Calculated properties

Calculations on orthorhombic Cu5Co9 in Amm2 (+3.6% biaxial (001) strain at constant perpendicular cell length) with PBEsol yield a density of states within about 0.4 eV of the Fermi level of 1.038 states/eV per atom, a spin polarisation near the Fermi level of -65.83 %, a largest spin moment on one atom of 1.643 μB and a mean in-plane stress, positive in tension of 14.41 GPa.
Calculations on tetragonal GeSe2 (germanium(IV) selenide) in P4_12_12 with HSE06 yield a volume of 28 Å³/atom.
With PBEsol, we obtain for tetragonal KHBr2 in I4/mcm an elastic Debye temperature of 169.2 K.
Calculations on tetragonal ZnCu2CrN in P4/mmm (biaxially strained by -3% in the (001) plane) with PBEsol+SOC yield a calculated band gap of 0.0 eV.
Calculations on tetragonal PtBaSi3 in I4mm (biaxially strained by -1.5% in the (001) plane) with PET-OMAD-S (machine-learned potential) yield an energy relative to the unstrained cell of 4.689 meV/atom and a mean in-plane stress, positive in tension of -2.653 GPa.
With r²SCAN+D3(BJ), we obtain for triclinic IrLi2Br2Cl4 in P-1 (biaxially strained by +2% in the (001) plane) a volume of 22 Å³/atom.
With LAK, we obtain for Ti8CoIr in P21/m (+2.25% shear strain between [001] and [100]) a calculated band gap of 0.0 eV.
With r²SCAN, we obtain for TaCo4Ti5 in P4/mmm a lattice constant a of 2.985 Å.
Calculations on WTi2VO8 in P2/m with TM yield a net magnetic moment of 0.2 μB/atom.
Calculations on LaIrPtSi2 in P4/nmm with HSE03 yield a volume of 18 Å³/atom.
Calculations on tetragonal AlLuZnSe4 in I-4 with PBEsol yield a bulk modulus of 23 GPa.
Calculations on Al2AsSb in R3m with r²SCAN yield a volume of 26 Å³/atom.
Calculations on tetragonal W5Ta4Ti in P4/mmm with PET-OMAD-S (machine-learned potential) yield a bulk modulus of 221 GPa.
Calculations on orthorhombic AlGa3Ta4 in Pmm2 (uniaxially strained by +0.5% along [001]) with HISS+SOC yield a volume of 16 Å³/atom.
With HSE06, we obtain for tetragonal TlLi2AsS4 in I-42m (biaxially strained by +1% in the (100) plane) a calculated band gap of 2.4 eV.
With PET-MAD-S 1.6 (machine-learned potential), we obtain for tetragonal Ba2TiO4 (dibarium titanate) in I4/mmm a volume of 15 Å³/atom. As measured, Ba2TiO4 (P21/c) has a volume of 17.65 Å³/atom (diffraction).
With r²SCAN, we obtain for hexagonal Co3N (tricobalt nitride) in P6_322 (biaxially strained by -1% in the (11-20) plane) a net magnetic moment of 0.9 μB/atom.
Calculations on orthorhombic Ir2Ta3Zr3 in Pmm2 with HSE06 yield a volume of 18 Å³/atom.
With r²SCAN, we obtain for Heusler Co2MnGa in Fm-3m (+3.6% biaxial strain in the (001) plane) a net magnetic moment of 1.1 μB/atom. When unstrained Co2MnGa (cubic Heusler, Fm-3m) is measured, the saturation moment per atom is 1.01 μB.
Calculations on orthorhombic Li2SiSe3 in Cmc2_1 with revPBE0 yield an onset of strong absorption (10 per μm) of 4.651 eV, a reflectance at 589 nm of 13.79 %, a refractive index at 589 nm of 2.182, an extinction coefficient at 589 nm of 0.000, a refractive index at 193 nm of 2.767 and an extinction coefficient at 193 nm of 0.955.
Calculations on orthorhombic Bi2InAlSc8N4 in Imm2 (biaxially strained by +1% in the (001) plane) with PBEsol yield a density of states within about 0.4 eV of the Fermi level of 0.489 states/eV per atom, an energy relative to the unstrained cell of 2.143 meV/atom and a mean in-plane stress, positive in tension of 2.027 GPa.
With r²SCAN+SOC, we obtain for orthorhombic Ni3CoZr2Ge3 in Amm2 (biaxially strained by +1% in the (001) plane) a volume of 14 Å³/atom.
With M08-SO, we obtain for tetragonal CuSrSF in P4/nmm (uniaxially strained by -2.4% along [001]) a calculated smallest direct gap of 5.434 eV and a median energy of the optical transitions of 10.59 eV. In experiments on unstrained CuSrSF (P4/nmm), the band gap is 3.1 eV.
Calculations on cubic H8N2ClF in F-43m (pressurized to 7.5 GPa) with PBEsol yield a volume of 6 Å³/atom.